Simulation summary

Calculations on zinc-blende mercury(II) selenide with GGA-PBE yield a longitudinal speed of sound in a polycrystal of 2.831 km/s, a transverse speed of sound in a polycrystal of 1.348 km/s and an elastic Debye temperature of 143.6 K. Experimentally, it has a Debye temperature of 151 K (from elastic constants, 10 MHz pulse-echo elastic constants).
With CHGNet 0.3.0 (machine-learned potential), we obtain for CaSnO3 [Pm-3m] (on the lattice of SrSnO3) a longitudinal speed of sound in a polycrystal of 6.457 km/s, a transverse speed of sound in a polycrystal of 3.309 km/s and an elastic Debye temperature of 458.7 K. Measurements on unstrained CaSnO3 (orthorhombic, Pnma) find a longitudinal speed of sound of 6.97 km/s (polycrystal). Measurements on unstrained CaSnO3 (perovskite structure, Pnma) find a transverse speed of sound of 3.87 km/s (polycrystal).
With GGA-PBE, we obtain for zinc-blende mercury(II) telluride (fixed CdTe cell) (remark: doubtful) a longitudinal speed of sound in a polycrystal of 2.678 km/s, a transverse speed of sound in a polycrystal of 1.291 km/s and an elastic Debye temperature of 130.5 K. As measured, unstrained HgTe (F-43m) has a longitudinal speed of sound of 2.76 km/s (298 K) and a Debye temperature of 141.5 K.
With PET-OMat-S+D3(BJ) (machine-learned potential), we obtain for cubic sodium monosulfide a longitudinal speed of sound in a polycrystal of 5.435 km/s, a transverse speed of sound in a polycrystal of 2.970 km/s and an elastic Debye temperature of 350.6 K.
With PET-OMAD-S (machine-learned potential), we obtain for Ta3Al [Pm-3n, #223] a longitudinal speed of sound in a polycrystal of 4.297 km/s, a transverse speed of sound in a polycrystal of 2.176 km/s and an elastic Debye temperature of 282.1 K.
Calculations on epsilon-FeSi-type nickel monosilicide with PET-MAD-S 1.6 (machine-learned potential) yield a longitudinal speed of sound in a polycrystal of 5.385 km/s, a transverse speed of sound in a polycrystal of 1.648 km/s and an elastic Debye temperature of 250.0 K. Experiment gives NiSi (Pnma) a Debye temperature of 497 K (single crystal, calorimetric, T^3 term of the low-temperature specific heat).
With GGA-PBE, we obtain for B1 indium mononitride a longitudinal speed of sound in a polycrystal of 5.892 km/s, a transverse speed of sound in a polycrystal of 3.407 km/s and an elastic Debye temperature of 476.1 K. When InN (P63mc) is measured, the Debye temperature is 660 K (calorimetric, fit over narrow temperature range, heat capacity Debye fit).
Calculations on B2 nickel monoaluminide with CHGNet 0.3.0 (machine-learned potential) yield a longitudinal speed of sound in a polycrystal of 5.655 km/s, a transverse speed of sound in a polycrystal of 1.951 km/s and an elastic Debye temperature of 288.3 K.
Calculations on K2TaSbO6 [Fm-3m, #225] with PET-OMAD-S (machine-learned potential) yield a longitudinal speed of sound in a polycrystal of 7.213 km/s, a transverse speed of sound in a polycrystal of 4.277 km/s and an elastic Debye temperature of 605.8 K.
Calculations on YCu2Lu [Fm-3m, #225] with SevenNet-l3i5 (machine-learned potential) yield a longitudinal speed of sound in a polycrystal of 3.643 km/s, a transverse speed of sound in a polycrystal of 1.769 km/s and an elastic Debye temperature of 217.2 K.
Calculations on Ga5BP6 [Cm, #8] with GGA-PBEsol yield a longitudinal speed of sound in a polycrystal of 6.546 km/s, a transverse speed of sound in a polycrystal of 3.866 km/s and an elastic Debye temperature of 482.9 K.
With PET-OMat-S (machine-learned potential), we obtain for ReMn2Sn [Fm-3m, #225] a longitudinal speed of sound in a polycrystal of 4.772 km/s, a transverse speed of sound in a polycrystal of 1.809 km/s and an elastic Debye temperature of 253.3 K.
With r²SCAN, we obtain for rock-salt AgBr [Fm-3m] (started as rocksalt) a longitudinal speed of sound in a polycrystal of 3.024 km/s, a transverse speed of sound in a polycrystal of 1.253 km/s and an elastic Debye temperature of 145.9 K. In experiments on it, the longitudinal speed of sound is 2.9 km/s and the Debye temperature is 140 K (calorimetric, Debye fit near T = 0.3 theta).
Calculations on Cs2NaAlCl6 [Fm-3m, #225] with PET-MAD-S 1.6 (machine-learned potential) yield a longitudinal speed of sound in a polycrystal of 3.644 km/s, a transverse speed of sound in a polycrystal of 2.131 km/s and an elastic Debye temperature of 233.8 K.
Calculations on cubic zirconium(IV) oxide with MACE-MPA-0 (machine-learned potential) yield a longitudinal speed of sound in a polycrystal of 7.555 km/s, a transverse speed of sound in a polycrystal of 3.707 km/s and an elastic Debye temperature of 550.1 K. Measurements on ZrO2 (phase not stated) find a longitudinal speed of sound of 7020 m/s (ceramic, sample density 5.70 g/cm3) and a transverse speed of sound of 3660 m/s (ceramic, sample density 5.70 g/cm3).
Calculations on rock-salt ScN [Fm-3m] with PET-MAD-S 1.6 (machine-learned potential) yield a longitudinal speed of sound in a polycrystal of 9.952 km/s, a transverse speed of sound in a polycrystal of 6.273 km/s and an elastic Debye temperature of 918.0 K. Experiment gives it a Debye temperature of 721 K.
With PET-OMAD-S (machine-learned potential), we obtain for Pb [Fd-3m] (at 1.5 GPa) a longitudinal speed of sound in a polycrystal of 2.289 km/s, a transverse speed of sound in a polycrystal of 0.900 km/s and an elastic Debye temperature of 89.22 K. Measurements on Pb (Fm-3m) at ambient pressure find a transverse speed of sound of 690 m/s, or 0.69 km/s (polycrystal, 293 K, isotropic, unbounded solid). Measurements on Pb (fcc, Fm-3m) at ambient pressure find a Debye temperature of 88 K (298 K). Measurements on Pb (phase not stated) at ambient pressure find a longitudinal speed of sound of 2.16 km/s (bulk (plate) velocity, annealed).
With MACE-MPA-0 (machine-learned potential), we obtain for GeTiO3 [Pm-3m] a longitudinal speed of sound in a polycrystal of 7.061 km/s, a transverse speed of sound in a polycrystal of 3.551 km/s and an elastic Debye temperature of 521.2 K.
Calculations on pyrochlore lutetium hafnate [Fd-3m, #227] with MACE-MPA-0 (machine-learned potential) yield a longitudinal speed of sound in a polycrystal of 5.848 km/s, a transverse speed of sound in a polycrystal of 3.279 km/s and an elastic Debye temperature of 465.7 K.
With PET-OMAD-S (machine-learned potential), we obtain for KSb2 [Fd-3m, #227] a longitudinal speed of sound in a polycrystal of 3.402 km/s, a transverse speed of sound in a polycrystal of 1.845 km/s and an elastic Debye temperature of 195.5 K.
Calculations on BaSrRu2O6 [Fm-3m, #225] with MACE-MPA-0 (machine-learned potential) yield a longitudinal speed of sound in a polycrystal of 6.075 km/s, a transverse speed of sound in a polycrystal of 3.023 km/s and an elastic Debye temperature of 429.3 K.
Calculations on rock-salt titanium(IV) carbide with MACE-MPA-0 (machine-learned potential) yield a longitudinal speed of sound in a polycrystal of 10.57 km/s, a transverse speed of sound in a polycrystal of 6.458 km/s and an elastic Debye temperature of 980.1 K. When it is measured, the longitudinal speed of sound is 10.03 km/s (298 K), the transverse speed of sound is 6.1 km/s (ceramic, 96% dense, pulse-echo ultrasonic) and the Debye temperature is 845 K (calorimetric, per gram-atom basis, average or preferred value, low-temperature heat capacity).
Calculations on WO2 [Pa-3] with PET-OMat-S (machine-learned potential) yield a longitudinal speed of sound in a polycrystal of 5.846 km/s, a transverse speed of sound in a polycrystal of 2.610 km/s and an elastic Debye temperature of 389.1 K.
Calculations on VFeIrGe [F-43m, #216] with SevenNet-l3i5 (machine-learned potential) (remark: not the ground state) yield a longitudinal speed of sound in a polycrystal of 4.749 km/s, a transverse speed of sound in a polycrystal of 2.055 km/s and an elastic Debye temperature of 292.2 K.
With PET-OMat-S (machine-learned potential), we obtain for pyrite-type ruthenium ditelluride a longitudinal speed of sound in a polycrystal of 4.919 km/s, a transverse speed of sound in a polycrystal of 2.926 km/s and an elastic Debye temperature of 342.2 K.
With PET-OMat-S (machine-learned potential), we obtain for Si3As4 [P-43m, #215] (fixed Ge3As4 cell) a longitudinal speed of sound in a polycrystal of 4.918 km/s, a transverse speed of sound in a polycrystal of 3.252 km/s and an elastic Debye temperature of 366.4 K.
Calculations on W2Pt [Fm-3m, #225] with EAM (force field) yield a longitudinal speed of sound in a polycrystal of 3.924 km/s, a transverse speed of sound in a polycrystal of 1.397 km/s and an elastic Debye temperature of 176.7 K.
With MACE-MPA-0+D3(BJ) (machine-learned potential), we obtain for rock-salt rubidium fluoride a longitudinal speed of sound in a polycrystal of 3.370 km/s, a transverse speed of sound in a polycrystal of 1.869 km/s and an elastic Debye temperature of 219.8 K. In experiments on it, the longitudinal speed of sound is 3.416 km/s (rock salt, 295 K, Hill average of single-crystal constants, ultrasonic pulse), the transverse speed of sound is 1.828 km/s (rock salt, 295 K, Hill average of single-crystal constants, ultrasonic pulse) and the Debye temperature is 224 K (from elastic constants).
Calculations on rock-salt ZrN [Fm-3m] with PET-OMAD-S (machine-learned potential) yield a longitudinal speed of sound in a polycrystal of 7.514 km/s, a transverse speed of sound in a polycrystal of 4.257 km/s and an elastic Debye temperature of 619.4 K. When ZrN (Fm-3m) is measured, the Debye temperature is 515 K (calorimetric).
Calculations on rock-salt SnTe [Fm-3m] with WC yield a longitudinal speed of sound in a polycrystal of 3.715 km/s, a transverse speed of sound in a polycrystal of 2.195 km/s and an elastic Debye temperature of 230.2 K. Experimentally, it has a longitudinal speed of sound of 3.23 km/s (298 K), a transverse speed of sound of 1750 m/s (ultrasonic pulse echo) and a Debye temperature of 130 K (calorimetric, specific heat).
Calculations on L12 PtNi3 [Pm-3m] (on the lattice of PtCu3) with EAM (force field) yield a longitudinal speed of sound in a polycrystal of 4.460 km/s, a transverse speed of sound in a polycrystal of 2.162 km/s and an elastic Debye temperature of 317.7 K.
Calculations on lithium orthomolybdate [Fd-3m, #227] with PET-OMAD-S (machine-learned potential) yield a longitudinal speed of sound in a polycrystal of 5.966 km/s, a transverse speed of sound in a polycrystal of 3.364 km/s and an elastic Debye temperature of 507.9 K.